At the PET-OMAD-S (machine-learned potential) level, tetragonal AuInSe2 in I4/mcm, #140 shows an average volume per atom of 22 Å3/atom. According to GGA-PBE, tetragonal IrCuAl2 in P4/mmm, #123 has a density of states N(E) averaged over approximately EF ± 0.2 eV of 0.286 states/eV per atom, an isotropic shear modulus μ (Hill approximation) of 72.04 GPa, a Young's modulus (Voigt–Reuss–Hill average) of 188.7 GPa, a stiffness matrix element C11 of 236.0 GPa, a stiffness matrix element C12 of 126.2 GPa and a stiffness matrix element C13 of 141.7 GPa. At the GGA-PBEsol level, tetragonal Na3In in I4/mmm, #139 (at 4 GPa) shows a change in cell volume of -16.51 %. According to MACE-MPA-0 (machine-learned potential), orthorhombic YIn2GaN4 in Pmm2, #25 has an E_f of -0.3 eV per atom. At the GGA-PBEsol level, Al2SnO5 in Pnma shows a hole conductivity effective mass (directional harmonic mean) of 3.990 m₀. At the MACE-MPA-0 (machine-learned potential) level, TiIrO4 in Cmmm shows an incompressibility of 207 GPa. According to SCAN, HfSiO4 in F-43m has an electron effective mass of 0.64 m₀. According to GGA-PBE, hexagonal CaMgGeSe3 in P-6, #174 (remark: without LO-TO splitting) has a highest Γ-point phonon frequency of 205 cm-1. At the MACE-MPA-0 (machine-learned potential) level, orthorhombic PtCuAlAs in Pmn21, #31 (remark: doubtful: it relaxed to a cell whose proportions differ from the given one's by over 8%; without LO-TO splitting) shows a highest Γ-point phonon frequency of 277 cm-1. According to GGA-PBEsol, tetragonal Sr3HfVO7 in I4mm, #107 has an E_f of -3.1 eV per atom. According to GGA-PBEsol, rhombohedral yttrium orthoaluminate (YAlO3) in R32, #155 (-1% axial strain in the [0001] direction) has a calculated Eg (direct) of 4.155 eV. When Al0.75Ga0.25N (alloy, wurtzite, P63mc) is measured, the band gap is 5.25 eV (film, 300 K, deep-UV photoluminescence). According to HSE06@PBE, monoclinic GaAl3N4 in Pm, #6 ((001) in-plane biaxial strain of +2.25%) has a calculated bandgap energy of 4.5 eV. According to PET-OMat-S+D3(BJ) (machine-learned potential), monoclinic Sc2GaIn3N6 in Cm, #8 has an average volume per atom of 12 Å3/atom. According to rev-vdW-DF2, Hf3ZrS8 in C2/m (+2% uniaxial strain along [001]) has an average volume per atom of 22 Å3/atom. According to PET-OMAD-S (machine-learned potential), tetragonal NaYZr2O6 in P4/mmm, #123 (at 4 GPa) has an average volume per atom of 13 Å3/atom. According to r2SCAN+SOC, SrSc2NbO6 in R32 (at 4.5 GPa) has an average volume per atom of 12 Å3/atom.